Computed values

Q: What does r²SCAN give for Li3VO4 (space group Pnma)?
A: The volume is 10.7 Å³ per atom.
As measured, Li3VO4 (Pmn21) has a volume of 10.65 Å³/atom (diffraction).

Task: estimate the SevenNet-0 (machine-learned potential) result for ordered In0.75Ga0.25P (space group P-43m, #215) (remark: without LO-TO splitting).
Answer: highest zone-center phonon 310 cm⁻¹

Task: estimate the r²SCAN+D3(BJ) result for CuSn3O4 (space group Pmm2, #25).
Answer: density of states within about 0.2 eV of the Fermi level 0.207 states/eV per atom

Q: What does PET-OMat-S (machine-learned potential) give for ordered InP0.5Sb0.5 (space group C222, #21)?
A: The formation energy is 0.10 eV per atom.

Q: What does GGA-PBE give for NbWO5 (space group Pmmm, #47) (remark: doubtful)?
A: The density of states within about 0.4 eV of the Fermi level is 0.322 states/eV per atom.

Q: What does PW91 give for Ta2NbCo9 (space group P-3m1, #164) (remark: doubtful: it includes the strain energy of another functional's geometry)?
A: The formation energy is -0.19 eV per atom.

Q: What does GGA-PBEsol give for GaAlPBi (space group Pmm2)?
A: The volume is 25.5 Å³ per atom.

Q: What does DFT-LDA give for In3PAs2 (space group P3m1, #156) (remark: doubtful)?
A: The elastic constant C13 is 36.86 GPa, the elastic constant C33 is 115.5 GPa and the elastic constant C44 is 23.53 GPa.

Task: estimate the SevenNet-0 (machine-learned potential) result for Mg2Cu3O5 (space group R3m, #160).
Answer: volume 11.9 Å³ per atom

Task: estimate the PBE+D3(BJ) result for In4TeSeS2 (space group P3m1, #156) (P3m1 order with 0% unlike pairs).
Answer: energy relative to the P3m1 order with 25% unlike pairs -1.633 meV/atom

Q: What does revTPSS give for ZrMoSi4 (space group P2, #3) (+1.6% uniaxial strain along [001])?
A: The density of states within about 0.4 eV of the Fermi level is 0.312 states/eV per atom.

Task: estimate the MACE-MPA-0 (machine-learned potential) result for PbCaCu2Se4 (space group P4/mmm, #123).
Answer: elastic constant C11 71.81 GPa, elastic constant C12 33.55 GPa, elastic constant C13 16.30 GPa, elastic constant C33 69.01 GPa and elastic constant C44 10.00 GPa

Task: estimate the HSE06@PBE result for WMo3S3Te5 (space group Pm).
Answer: calculated band gap 1.17 eV

Task: estimate the LAK result for glaserite-type K3NaSe2O8.
Answer: calculated smallest direct gap 4.638 eV

Q: What does GGA-PBEsol give for Cd3SeTe2 (space group P-3m1, #164) (at 4.5 GPa)?
A: The change in volume is -6.078 %.

Q: What does r²SCAN give for BaCu2O2 (space group I4_1/amd, #141)?
A: The electron effective mass is 0.37 electron masses.